Calculated properties

* PbFe2HfO6 (space group Pmn21): MACE-MPA-0 (machine-learned potential) (remark: not the ground state) average volume per atom 12 Å³ per atom
* Li2SrAg2P2 (space group R-3m): DFT-PBEsol average volume per atom 18 Å³ per atom
* Pb2SnTeSe2 (space group Cm): DFT-HSE06 average volume per atom 31 Å³ per atom
* Hf6ReW2Pt3 (space group Cmmm): HSEsol average volume per atom 18 Å³ per atom
* Fe3N2 (space group Pnma): SevenNet-l3i5 (machine-learned potential) average volume per atom 9 Å³ per atom
* BeCu3Se2Te2 (space group C2): DFT-r2SCAN average volume per atom 22 Å³ per atom
* KTaO3 (space group Amm2): optB88-vdW average volume per atom 13 Å³ per atom [experimental value: KTaO3 (Pm-3m): volume = 12.69 Å³/atom (298 K, diffraction)]
* Mg2ZrAu2Ga2 (space group C2/m): PET-MAD-S 1.6 (machine-learned potential) average volume per atom 19 Å³ per atom
* Ag5In (space group R32): DFT-r2SCAN average volume per atom 18 Å³ per atom
* discandium trisulfide (space group Fddd): DFT-HSE06 average volume per atom 21 Å³ per atom
* alpha-LiAlO2 (space group R-3m): SevenNet-0 (machine-learned potential) average volume per atom 8 Å³ per atom [experimental value: LiAlO2 (P41212): volume = 10.52 Å³/atom (diffraction)]
* Ti2Nb2CN3 (space group C2/m): PET-OMat-S (machine-learned potential) average volume per atom 11 Å³ per atom